According to HSE, LaZn2HgSi (Fmm2) has a density of states within about 0.4 eV of the Fermi level of 0.213 states/eV per atom and an energy of mixing from LaZn3Si and LaHg3Si in the I4mm structure of -28.14 meV/atom. At the LAK level, TiMoHfC3 (P3m1) shows a density of states within about 0.4 eV of the Fermi level of 0.318 states/eV per atom. According to LDA, NiAl (Pmmn) has a density of states within about 0.4 eV of the Fermi level of 0.429 states/eV per atom and an energy relative to the CsCl type structure of 68.41 meV/atom. According to r²SCAN, ZrTa2Rh9 (P-3m1) (uniaxial ε_[11-20] = +2%, ε_⊥ = 0) has a density of states within about 0.4 eV of the Fermi level of 0.658 states/eV per atom, an energy relative to the unstrained cell of 8.426 meV/atom and a uniaxial stress, positive in tension of 8.890 GPa. At the N12 level, beta-V2N shows a density of states within about 0.4 eV of the Fermi level of 0.644 states/eV per atom. According to HSE, MgCr2O5 (Cmcm) has a density of states within about 0.4 eV of the Fermi level of 0.121 states/eV per atom, a spin polarisation near the Fermi level of 100 % and a largest spin moment on one atom of 1.792 μB. According to SCAN, Ni4InSn7 (P-43m) (remark: doubtful) has a density of states within about 0.4 eV of the Fermi level of 0.386 states/eV per atom and an energy of mixing from NiSn2 and NiIn2 in the Fm-3m structure of -18.82 meV/atom. At the optB86b-vdW level, IrRu (C2/m) shows a density of states within about 0.4 eV of the Fermi level of 0.983 states/eV per atom and an energy of mixing from Ru and Ir in the P63/mmc structure of -76.27 meV/atom. According to r²SCAN, NiTaO4 (F222) (lattice parameters set to FeTaO4 values) has a density of states within about 0.4 eV of the Fermi level of 0.383 states/eV per atom, a highest zone-centre vibration of the computed cell of 896.9 cm⁻¹ and a largest spin moment on one atom of 1.170 μB. At the r²SCAN level, TaNb3B2C2 (Cm) shows a density of states within about 0.4 eV of the Fermi level of 0.351 states/eV per atom and a highest zone-centre vibration of the computed cell of 645.5 cm⁻¹. According to HSEsol, Mg3Y6AlIn2 (Immm) has a density of states within about 0.4 eV of the Fermi level of 0.480 states/eV per atom and an energy of mixing from MgY2Al and MgY2In in the Fm-3m structure of -1.589 meV/atom. According to r²SCAN, NbVB4 (Pmmm) (superlattice, 1/1 stacking) has a density of states within about 0.4 eV of the Fermi level of 0.393 states/eV per atom, a Drude plasma energy (mean over directions) of 6.410 eV and a resistivity times mean free path, ρλ (mean over directions) of 7.333 10⁻¹⁶ Ω m². At the GGA-PBEsol level, InPd (Pm-3m) (remark: doubtful) shows a density of states within about 0.4 eV of the Fermi level of 0.370 states/eV per atom. At the PBEsol+SOC level, YNi2Si2 (I4/mmm) shows a density of states within about 0.4 eV of the Fermi level of 0.650 states/eV per atom. According to r²SCAN, Ti6Hf2NbIn3 (Cmmm) has a density of states within about 0.4 eV of the Fermi level of 1.133 states/eV per atom, a highest zone-centre vibration of the computed cell of 250.7 cm⁻¹ and an energy of mixing from Ti2NbIn and Ti2HfIn in the P4/mmm structure of 7.625 meV/atom. According to HSE, Ga4Al2NSb5 (P3m1) has a density of states within about 0.4 eV of the Fermi level of 0.086 states/eV per atom. According to optB88-vdW, CrCu3Te2Se2 (Cmm2) has a density of states within about 0.4 eV of the Fermi level of 0.380 states/eV per atom, a spin polarisation near the Fermi level of 72.86 % and a largest spin moment on one atom of 1.446 μB. According to MS2, RuZr (R-3m) has a density of states within about 0.4 eV of the Fermi level of 0.310 states/eV per atom. At the GGA-PBEsol level, MgMo2O4 (Fd-3m) (external pressure of 3 GPa) shows a density of states within about 0.4 eV of the Fermi level of 0.461 states/eV per atom. At the rVV10 level, TaPt2S5Te (Cm) shows a density of states within about 0.4 eV of the Fermi level of 0.300 states/eV per atom, a shear modulus (Hill average) of 23.94 GPa, a Young's modulus (Hill average) of 60.76 GPa, a highest zone-centre vibration of the computed cell of 363.2 cm⁻¹ and a Poisson's ratio (Hill average) of 0.269. According to BLYP, CrFePd8Au2 (Fmmm) (remark: not the ground state) has a density of states within about 0.4 eV of the Fermi level of 1.081 states/eV per atom, a spin polarisation near the Fermi level of 5.40 % and a largest spin moment on one atom of 3.181 μB. According to GGA-PBEsol, Ti6Se5O (P-62m) has a density of states within about 0.4 eV of the Fermi level of 0.338 states/eV per atom, a shear modulus (Hill average) of 87.00 GPa, a Young's modulus (Hill average) of 216.1 GPa, a highest zone-centre vibration of the computed cell of 364.7 cm⁻¹, a Poisson's ratio (Hill average) of 0.242 and a longitudinal speed of sound in a polycrystal of 6.383 km/s. At the GGA-PBEsol level, Zn4Hf4Bi3Sb (I4mm) shows a density of states within about 0.4 eV of the Fermi level of 0.433 states/eV per atom, a highest zone-centre vibration of the computed cell of 179.0 cm⁻¹ and an energy of mixing from ZnHfBi and ZnHfSb in the P4/nmm structure of 4.878 meV/atom. According to GGA-PBEsol, Mn2AlB2 MAB phase has a density of states within about 0.4 eV of the Fermi level of 0.593 states/eV per atom, a spin polarisation near the Fermi level of 13.98 % and a largest spin moment on one atom of 0.348 μB. Measurements on it find an ordered moment of 0.71 μB (for Mn, at 1.6 K, by neutron diffraction).